Computed values

## hexagonal TiB₂
DFT (r2SCAN) results
remark: without LO-TO splitting
top zone-centre optical mode: 893 cm^-1

## Sc₂GaAlO₆ (space group Cm, no. 8), (100) plane strained biaxially by +1.2%
PET-OMat-S (machine-learned potential) results
strain energy Es: 1.638 meV per atom
mean in-plane stress σ∥ (positive = tensile): 2.004 GPa

## AuBr, sheet
DFT (PBE) results
E_vac − E_CBM: 3.3 eV

## Ti₂HfCN₂ (space group Immm, no. 71), at 16 gigapascals
DFT (LDA) results
calculated band-gap energy: 0.0 eV

## Fe₃GaO (space group Pm3̄m, no. 221)
WC results
N(E) within ~0.2 eV of EF: 0.790 states/eV per atom
spin polarization near EF: -58.77 %
highest spin magnetic moment among all atomic sites: 1.744 Bohr magnetons

## VMoS2Se2 (space group P-6m2), at 1.5 GPa
DFT (LDA) results
cell volume per atom: 17 A^3/atom

## Cd₂CrO₄ (space group I4/mmm, no. 139)
PET-OMat-S (machine-learned potential) results
lowest optical phonon frequency at Γ (imaginary shown as negative): -75.65 cm^-1

## wolframite-type ScTaO₄, (001) plane strained biaxially by -3%
PET-MAD-S 1.6+D3(BJ) (machine-learned potential) results
cell volume per atom: 11 A^3/atom

## BN (space group P6̄m2, no. 187), (0001) plane strained biaxially by +1%
rev-vdW-DF2 results
remark: doubtful: the result may have an error that comes from the set-up or the analysis
effective mass of electrons: 0.86 mₑ

## Ru₃RhAl₄ (space group Im3̄m, no. 229)
PET-OMat-S (machine-learned potential) results
longitudinal sound speed in the polycrystalline material: 6.446 km s⁻¹
polycrystalline transverse sound velocity: 3.562 km s⁻¹
θD from the mean sound velocity: 495.8 K

## NaBiS₂ (space group R3̄m, no. 166)
DFT (PBEsol) results
remark: doubtful: it includes the strain energy of another functional's geometry
total-energy difference E − E_P4/mmm: -88.90 meV per atom

## AlCl₃ (space group C2/m, no. 12), (001) plane strained biaxially by -0.75%
PBE+D3(BJ) results
calculated band-gap energy: 5.1 eV

## ScAl3B2N6 (space group Cm), on the lattice of YAl3B2N6
DFT (PBEsol) results
⟨dNN⟩: 1.689 Å
⟨d⟩ from the Sc site to its 5 NNs: 2.214 Å

## V₄CN₃ (space group Cmmm, no. 65)
DFT (PBE) results
mass density: 6.078 g/cm³
⟨dNN⟩: 2.036 Å
lattice parameter a: 5.827 Å
b lattice parameter: 8.264 Å
lattice parameter c: 2.925 Å
⟨d⟩ from the V site to its 6 NNs: 2.065 Å

## In₂GaAlO₆ (space group P6̄m2, no. 187), +1.5% shear deformation between [0001] and [112̄0]
DFT (r2SCAN) results
calculated direct gap Eg,dir: 2.487 eV

## InGa3O6 (space group Cm), +1.5% biaxial strain in the (001) plane
PET-OMAD-S+D3(BJ) (machine-learned potential) results
strain energy Es: 4.397 meV per atom
mean in-plane stress σ∥ (positive = tensile): 4.083 GPa

## RbLiTa2O6 (space group Fm-3m), at 5 GPa
DFT (PBEsol) results
lattice parameter a: 7.903 Å
mass density: 7.404 g/cm³
⟨dNN⟩: 2.139 Å
shortest bond length from Li to its first coordination sphere: 2.794 Å
largest Li–ligand distance in the first coordination shell: 2.794 Å
relative volume variation: -2.287 %

## B2 RuTa (space group Pm3̄m, no. 221)
BLYP results
remark: without LO-TO splitting
top zone-centre optical mode: 109 cm^-1

## theta-Al₂O₃, [010] axis strained uniaxially by +1%
rigid-ion Morse (force field) results
remark: without LO-TO splitting
top zone-centre optical mode: 929 cm^-1
observed: unstrained Al2O3 (corundum, R-3c): highest zone-centre phonon 751 cm⁻¹ (ceramic, Raman backscattering)

## SnSSe (space group P3m1, no. 156), at the lattice parameters of ZrSSe
GW (G₀W₀@PBEsol) results
calculated direct gap Eg,dir: 1.961 eV

## Sc₂Ru₃Cu₃C₂ (space group Pmmm, no. 47)
revPBE results
remark: doubtful: it includes the strain energy of another functional's geometry
energy relative to the ordered P4̄m2 structure: 0.862 meV per atom

## NbNiV₂Si₄ (space group Pmm2, no. 25)
DFT (r2SCAN) results
N(E) within ~0.2 eV of EF: 0.423 states/eV per atom

## YScB₄N₆ (space group Cm, no. 8)
PET-OMAD-S (machine-learned potential) results
incompressibility: 207 GPa

## SrSnHf₂O₆ (space group P4/mmm, no. 123)
DFT (PBEsol) results
isotropic shear modulus μ (Hill approximation): 94.32 GPa
E_VRH: 240.6 GPa
second-order elastic constant C11: 363.1 GPa
second-order elastic constant C12: 87.25 GPa
second-order elastic constant C13: 85.28 GPa

## SiGe (space group P3̄m1, no. 164)
hybrid DFT (HSE06) results
calculated band-gap energy: 0.6 eV
observed: Si0.5Ge0.5 (alloy, amorphous): optical gap 1.43 eV (film, hydrogenated a-Si,Ge:H, about 50 at.% Ge, magnetron sputtered, Tauc plot)

## GeSb₂SeTe₃ (space group Imm2, no. 44)
WC results
remark: doubtful: it includes the strain energy of another functional's geometry
enthalpy of formation: 0.0 eV per atom

## NbMoN2 (space group P-3m1)
DFT (PBEsol) results
cell volume per atom: 10 A^3/atom

## Cs₃TiF₇ (space group P4/mbm, no. 127), (001) plane strained biaxially by +2.4%
DFT (PBE) results
lattice parameter a: 8.872 Å
lattice parameter c: 6.235 Å
mass density: 3.922 g/cm³
⟨dNN⟩: 2.325 Å
shortest bond length from Ti to its first coordination sphere: 1.891 Å
largest Ti–ligand distance in the first coordination shell: 1.896 Å
observed: unstrained Cs3TiF7 (K3SiF7 type, P4/mbm): a = 8.473, c = 6.313 Å

## LiNi₂Si (space group P6₃/mmc, no. 194)
SevenNet-l3i5 (machine-learned potential) results
remark: without LO-TO splitting
top zone-centre optical mode: 439 cm^-1

## GeSiO₄ (space group Cmmm, no. 65)
DFT (r2SCAN) results
effective mass of electrons: 0.37 mₑ

## Mg₂SSe (space group R3̄m, no. 166), (112̄0) plane strained biaxially by -1.2%
PET-OMat-S (machine-learned potential) results
strain energy Es: 2.589 meV per atom
mean in-plane stress σ∥ (positive = tensile): -1.805 GPa

## L12 FePt₃ (space group Pm3̄m, no. 221)
DFT (PBE) results
remark: not the ground state
second-order elastic constant C44: 105.5 GPa
highest spin magnetic moment among all atomic sites: 3.215 Bohr magnetons
observed: ordered moment 3.3 μB (for Fe)